DFT results

Compound & Space group & Case & lab value & Method & Remark & Result \\
\hline
LaTaO4 & #13 & - & - & HSE06+BSE & doubtful & binding energy of the lowest Q = 0 exciton 0.909 eV; index of refraction at 589 nm (excitons included) 2.165 \\
SiO2 & #182 & - & SiO2 (quartz): refractive index 1.544 (at 589 nm, uniaxial crystal); SiO2 (α-quartz, P3121): exciton binding energy 0.6 eV (single crystal, approximate, absorption edge minus first exciton peak) & G0W0+BSE & - & binding energy of the lowest Q = 0 exciton 1.485 eV; index of refraction at 589 nm (excitons included) 1.488 \\
theta-Al2O3 & C2/m & -1.5% uniaxial strain along [010], other dimensions held & unstrained Al2O3 (R-3c): exciton binding 0.13 eV (from a model of the critical points, by vacuum ultraviolet spectroscopy); unstrained Al2O3 (sapphire, R-3c): refractive index 1.77 (visible) & HSE06+BSE & - & binding energy of the lowest Q = 0 exciton 0.559 eV; photon energy of the first optically allowed exciton resonance 6.467 eV; index of refraction at 589 nm (excitons included) 1.771 \\
scheelite-type YVO4 & - & - & YVO4 (tetragonal, I41/amd): refractive index 2.1 (single crystal, average index) & HSE06+BSE & - & binding energy of the lowest Q = 0 exciton 1.257 eV; photon energy of the first optically allowed exciton resonance 3.478 eV; index of refraction at 589 nm (excitons included) 2.220 \\
BaB2GeO6 & #148 & uniaxial [0001] strain of +0.75% & - & HSE06+BSE & - & binding energy of the lowest Q = 0 exciton 1.065 eV; photon energy of the first optically allowed exciton resonance 5.724 eV; index of refraction at 589 nm (excitons included) 1.855 \\
h-BN & #194 & uniaxial [1-100] strain of +1.2% & unstrained BN (hBN, P63/mmc): exciton binding energy 149 meV (single crystal, optical absorption and cathodoluminescence); unstrained BN (hexagonal (graphite-like), P63/mmc): refractive index 1.8 (300 K, infrared) & G0W0+BSE & - & binding energy of the lowest Q = 0 exciton 0.793 eV; photon energy of the first optically allowed exciton resonance 6.071 eV; index of refraction at 589 nm (excitons included) 2.074 \\
Li2CN2 & #166 & - & - & HSE06+BSE & - & binding energy of the lowest Q = 0 exciton 1.353 eV; index of refraction at 589 nm (excitons included) 1.881 \\
LiTlCl2 & #63 & (010) in-plane biaxial strain of +3% & - & HSE06+BSE & - & binding energy of the lowest Q = 0 exciton 0.670 eV; photon energy of the first optically allowed exciton resonance 4.114 eV; index of refraction at 589 nm (excitons included) 2.170 \\
Ba2AlNbO6 & #225 & - & - & HSE06+BSE & - & binding energy of the lowest Q = 0 exciton 0.788 eV; index of refraction at 589 nm (excitons included) 2.258 \\
sellaite (MgF2) & - & - & refractive index 1.389 (polycrystal, at 587.6 nm, hot-pressed, Irtran 1) & HSE06+BSE & - & binding energy of the lowest Q = 0 exciton 1.746 eV; photon energy of the first optically allowed exciton resonance 8.100 eV; index of refraction at 589 nm (excitons included) 1.438 \\
Ga2S2Te & I41md & - & - & G0W0+BSE & - & binding energy of the lowest Q = 0 exciton 0.363 eV; index of refraction at 589 nm (excitons included) 2.649 \\
Cs2KInCl6 & #225 & - & - & HSE06+BSE & - & binding energy of the lowest Q = 0 exciton 1.391 eV; photon energy of the first optically allowed exciton resonance 4.178 eV; index of refraction at 589 nm (excitons included) 1.770 \\
AlB2N3 & #8 & at 7.5 GPa & - & HSE06+BSE & - & binding energy of the lowest Q = 0 exciton 0.356 eV; photon energy of the first optically allowed exciton resonance 4.205 eV; index of refraction at 589 nm (excitons included) 2.308 \\
KBrCl2 & #194 & - & - & G0W0+BSE & - & binding energy of the lowest Q = 0 exciton 3.078 eV; index of refraction at 589 nm (excitons included) 1.645 \\
CaInCl3 & Cmcm & - & - & G0W0+BSE & - & binding energy of the lowest Q = 0 exciton 0.809 eV; photon energy of the first optically allowed exciton resonance 4.870 eV; index of refraction at 589 nm (excitons included) 2.003 \\
Ca3WO6 & #12 & uniaxial [100] strain of -3% & - & HSE06+BSE & - & binding energy of the lowest Q = 0 exciton 1.142 eV; photon energy of the first optically allowed exciton resonance 3.949 eV; index of refraction at 589 nm (excitons included) 2.181 \\
CdSnF6 & #225 & - & - & HSE06+BSE & - & binding energy of the lowest Q = 0 exciton 1.309 eV; index of refraction at 589 nm (excitons included) 1.498 \\
CsScGeBr6 & P312 & at 1 GPa & - & HSE06+BSE & - & binding energy of the lowest Q = 0 exciton 1.129 eV; photon energy of the first optically allowed exciton resonance 2.664 eV; index of refraction at 589 nm (excitons included) 2.277 \\
Ca3Nb2O8 & #12 & - & - & HSE06+BSE & - & binding energy of the lowest Q = 0 exciton 1.367 eV; photon energy of the first optically allowed exciton resonance 4.848 eV; index of refraction at 589 nm (excitons included) 1.935 \\
GaNbO4 & C2/m & +4.5% biaxial strain in the (010) plane & - & HSE06+BSE & - & binding energy of the lowest Q = 0 exciton 0.977 eV; photon energy of the first optically allowed exciton resonance 4.755 eV; index of refraction at 589 nm (excitons included) 2.150 \\
CS2 & #64 & at 6 GPa & - & HSE06+BSE & - & binding energy of the lowest Q = 0 exciton 0.570 eV; photon energy of the first optically allowed exciton resonance 2.372 eV \\
cubic perovskite CsCaCl3 & Pm-3m & - & refractive index 1.603 (at 589 nm) & HSE06+BSE & - & binding energy of the lowest Q = 0 exciton 1.321 eV; photon energy of the first optically allowed exciton resonance 5.692 eV; index of refraction at 589 nm (excitons included) 1.759 \\
AgAlSe2O8 & C2/m & - & - & HSE06+BSE & - & binding energy of the lowest Q = 0 exciton 1.015 eV; index of refraction at 589 nm (excitons included) 1.834 \\
SrZn2TeO6 & R-3 & - & - & G0W0+BSE & - & binding energy of the lowest Q = 0 exciton 0.795 eV; index of refraction at 589 nm (excitons included) 1.812 \\
ScSBr & #12 & - & - & HSE06+BSE & - & binding energy of the lowest Q = 0 exciton 1.085 eV; photon energy of the first optically allowed exciton resonance 2.689 eV; index of refraction at 589 nm (excitons included) 2.399 \\
Sr2ZnO3 & #71 & - & - & HSE06+BSE & - & binding energy of the lowest Q = 0 exciton 0.495 eV; index of refraction at 589 nm (excitons included) 2.135 \\
CsNa2BiBr6 & #146 & (0001) in-plane biaxial strain of +1.2% & - & HSE06+BSE & - & binding energy of the lowest Q = 0 exciton 1.271 eV; photon energy of the first optically allowed exciton resonance 3.340 eV; index of refraction at 589 nm (excitons included) 2.137 \\
RbO2Cl & #63 & under +3.6% shear between [001] and [100] & - & HSE06+BSE & - & binding energy of the lowest Q = 0 exciton 3.400 eV; photon energy of the first optically allowed exciton resonance 3.876 eV \\
Sr2YSbO6 & C2/m & - & - & G0W0+BSE & - & binding energy of the lowest Q = 0 exciton 0.785 eV; index of refraction at 589 nm (excitons included) 1.910 \\
LaHfNO2 & #24 & - & - & HSE06+BSE & doubtful & binding energy of the lowest Q = 0 exciton 0.368 eV; photon energy of the first optically allowed exciton resonance 3.111 eV; index of refraction at 589 nm (excitons included) 2.542 \\
SiH3I & #31 & - & - & HSE06+BSE & - & binding energy of the lowest Q = 0 exciton 1.617 eV; index of refraction at 589 nm (excitons included) 1.891 \\
SrGeF6 & Fm-3m & - & - & HSE06+BSE & - & binding energy of the lowest Q = 0 exciton 3.216 eV; photon energy of the first optically allowed exciton resonance 6.416 eV; index of refraction at 589 nm (excitons included) 1.418 \\